BaMgTaN<sub>3</sub> in I4mm
functional: DFT-HSE06
computed least direct gap: 2.56 eV

SrSe11O23 in P1
functional: DFT-HSE06
computed least direct gap: 4.53 eV

TlBa2TaO6 in Fm-3m
functional: DD-r²SCANH with spin-orbit coupling
computed band gap: 4.55 eV

Ruddlesden-Popper Ba<sub>3</sub>Zr<sub>2</sub>S<sub>7</sub> in I4/mmm
functional: DFT-PBE
magnetic moment: 0.00 μB/atom

LaPtIn4 in Cmcm
functional: DFT-r2SCAN
density: 9.10 g/cm³
energy above competing phases: -21 meV/atom
cohesive energy: 3.90 eV/atom
states at Fermi level: 0.31 per eV per atom

yttrium disulfide in P2<sub>1</sub>/c
functional: DFT-HSE06
computed band gap: 1.12 eV

NaHSO<sub>4</sub>·H<sub>2</sub>O in Cc
functional: DFT-r2SCAN
density: 2.11 g/cm³
energy above competing phases: 12 meV/atom
cohesive energy: 3.96 eV/atom
experiment: density = 2100 kg/m³ (298 K)

orpiment (arsenic(III) sulfide)
functional: DFT-HSE06
computed least direct gap: 3.00 eV
experiment: As2S3 (phase not stated): smallest direct gap = 2.9 eV (single crystal, optical absorption and reflectivity)

Ba<sub>2</sub>NiTaO<sub>6</sub> in Fm-3m
functional: DFT-r2SCAN
volume: 12.9 Å³/atom

CaTc<sub>2</sub>Si<sub>2</sub> in I4/mmm
functional: DFT-r2SCAN
volume: 17.4 Å³/atom

Ga<sub>4</sub>AlAs<sub>5</sub> in I-4
functional: DFT-HSE06
computed band gap: 1.66 eV
experiment: Al0.2Ga0.8As (alloy, F-43m): band gap = 1.76 eV (film, low temperature, -400 mV bias, photocurrent onset)

NbSiO<sub>4</sub> in I4<sub>1</sub>/amd
functional: r²SCAN+rVV10
largest atomic moment: 0.54 μB
magnetisation: 0.00 T
lead of parallel spins over the best other order: -13 meV per magnetic atom

cobalt(II) oxide in P6<sub>3</sub>/mmc, double counting: following, kelvin: 600
functional: PBEsol+DMFT at 600 K, paramagnetic
gap of the paramagnet by DMFT: 3.3 eV
paramagnet's largest lasting local moment along one axis by DMFT: 2.9 μB
largest instantaneous local moment along one axis by DMFT: 2.89 μB

BaAuTeF in Cmme
functional: r²SCAN+rVV10
magnetic moment: 0.00 μB/atom

TlOBr in R-3m
functional: r²SCAN+rVV10
volume: 20.4 Å³/atom

Cs<sub>2</sub>NaPbF<sub>6</sub> in Fm-3m
functional: r²SCAN+U
magnetic moment: 0.00 μB/atom

CaBN in Cmcm
functional: DFT-r2SCAN
formation energy: -1.03 eV/atom

HfTiH<sub>6</sub> in Pmna
functional: DFT-r2SCAN
volume: 6.3 Å³/atom

PbFCl-type bismuth oxide bromide
functional: DFT-HSE06
computed band gap: 3.03 eV
experiment: band gap = 2.92 eV (experimental value quoted from Springer Materials)

Li<sub>3</sub>TiCl<sub>6</sub> in P4/nmm
functional: DFT-r2SCAN
magnetic moment: 0.00 μB/atom

Na<sub>2</sub>ZnGeO<sub>4</sub> in Pc
functional: DFT-HSE06
computed band gap: 4.54 eV

La5Te4I2 in R-3m
functional: vdW-DF3-opt2
magnetic moment: 0.00 μB/atom

ThIrPdPt in Pmmm
functional: DFT-r2SCAN
magnetic moment: 0.00 μB/atom

Fe<sub>2</sub>WGa in Fm-3m
functional: DFT-r2SCAN
formation energy: 0.03 eV/atom

hexagonal dysprosium hydroxide
functional: DFT-HSE06
remark: 4f levels left out
computed least direct gap: 5.59 eV

TlSbO3 in P63mc
functional: r²SCAN+rVV10
magnetic moment: 0.00 μB/atom

Nb2FeB2 in P4/mbm
functional: DFT-PBE
formation energy: -0.64 eV/atom

LiCaFe<sub>4</sub>As<sub>4</sub> in P4/mmm
functional: DFT-r2SCAN
formation energy: -0.39 eV/atom

Li<sub>3</sub>Cr<sub>2</sub>MoO<sub>6</sub> in C2/m
functional: r²SCAN+rVV10
formation energy: -2.29 eV/atom

Sr<sub>2</sub>HfO<sub>4</sub> in Pbam
functional: DFT-r2SCAN
volume: 14.8 Å³/atom

SrPtBi in Pnma
functional: DFT-PBE
volume: 26.7 Å³/atom

ZrTiI<sub>4</sub> in Pmn2<sub>1</sub>
functional: DFT-HSE06
computed least direct gap: 1.08 eV